Computed values

| compound | space group | case | experiment | functional | result |
|---|---|---|---|---|---|
| Sr3As2O8 | R-3m | - | - | GGA-PBE | energy of formation -1.87 eV per atom |
| CsSbF6 | R3m | - | - | GGA-PBE | density 2.02 g/cm³; energy above competing phases 36 meV/atom; cohesive energy 3.83 eV/atom |
| Re4As6S3 | R3m | - | - | r²SCAN | net moment 0.00 μB per atom |
| CdRbSb | P4/nmm | - | - | HSEsol | net moment 0.00 μB per atom |
| half-Heusler BiRhZr | - | - | - | r2SCAN+rVV10 | net moment 0.00 μB per atom |
| MoCrF6 | P21/c | - | - | r²SCAN | largest atomic moment 2.37 μB; magnetisation 0.00 T; lead of parallel spins over the best other order -17 meV per magnetic atom |
| BaP3 | C2/m | - | - | r2SCAN+rVV10 | energy of formation -0.78 eV per atom |
| Mn2BeCs2Se4 | P42/nnm | element: Mn | - | r2SCAN+U+V (U and V by linear response) | largest moment of an atom by r2SCAN+U+V 4.42 μB |
| Fe5Li2S8 | P-4 | - | - | r2SCAN+rVV10 | largest atomic moment 3.39 μB; magnetisation 0.16 T |
| CoTlF6 | Fm-3m | - | - | HSE06 | calculated least direct gap 3.82 eV; density 4.68 g/cm³ |
| ZnP2 | Pna21 | - | - | HSEsol | net moment 0.00 μB per atom |
| KPF6 | P63/m | - | KPF6 (phase not stated): formation enthalpy -2350.6 kJ/mol | r²SCAN | energy of formation -3.01 eV per atom |
| Pt2ScGe | Pnma | - | - | r²SCAN | energy of formation -1.01 eV per atom |
| Ti2LaKS6 | C2/m | - | - | r²SCAN | volume 28.2 Å³ per atom |
| PtCoO3 | Fddd | - | - | r2SCAN+U | energy of formation -0.82 eV per atom |
| V3Ti2N2H4 | I4/mmm | - | - | GGA-PBE | bulk modulus 209 GPa |
| SnBa2 | P42/mnm | - | - | r2SCAN+rVV10 | energy of formation -0.52 eV per atom |
| Be2Pd2Ni | I4/mmm | - | - | r²SCAN | density 8.80 g/cm³; cohesive energy 4.55 eV/atom; states at Fermi level 0.32 per eV per atom |
| Fe5Co4Ga | P63/mmc | - | - | r²SCAN | energy of formation -0.06 eV per atom |
| Cu3Mn3GeAs2 | Pmmn | - | - | r²SCAN | largest atomic moment 3.92 μB; magnetisation 0.00 T; size of the spin polarisation at Fermi level 0.0 %; lead of parallel spins over the best other order -141 meV per magnetic atom |
| CdZnCl4 | P2/c | - | - | r2SCAN+rVV10 | density 3.87 g/cm³; energy above competing phases 18 meV/atom; cohesive energy 2.78 eV/atom |
| HfLuN | P4/nmm | - | - | r²SCAN | volume 16.5 Å³ per atom |
| SrLi2GeS4 | I-42m | - | band gap 3.75 eV (tetragonal), density 3.027 g/cm³ (tetragonal, X-ray density) | HSE06 | calculated least direct gap 3.24 eV; density 2.99 g/cm³; energy above competing phases -30 meV/atom |
| Mo2FeO4 | C2/m | - | - | r2SCAN+U | net moment 0.00 μB per atom |
| FeRbN2 | Fd-3m | - | - | r²SCAN | shear modulus 40 GPa; Young's modulus 109 GPa |
| Mn2Sr2O5 | Cmcm | - | - | r2SCAN+U | density 5.03 g/cm³; energy above competing phases 119 meV/atom |
| Cr3Ag4K2O12 | P1 | - | - | r2SCAN+U | calculated band gap 1.66 eV |
| BeO | Pbam | - | BeO (bromellite, P63mc): bulk modulus 210 GPa | r²SCAN | bulk modulus 217 GPa |
| PdMgEu | Pnma | - | volume 23.96 Å³/atom (diffraction) | r²SCAN | volume 23.4 Å³ per atom |
| Ni3Ca2Ge2 | Pmma | - | - | r²SCAN | density 5.35 g/cm³; energy above competing phases -9 meV/atom; cohesive energy 4.21 eV/atom; states at Fermi level 0.56 per eV per atom |
| B6P | R-3m | - | - | diffusion Monte Carlo on cohesion (with LDA's fixed nodes, against r2SCAN) | correction by diffusion Monte Carlo to the cohesive energy -0.15 eV per atom |
| RbAlSe2O8 | P-3m1 | - | - | HSE06 | calculated least direct gap 5.24 eV |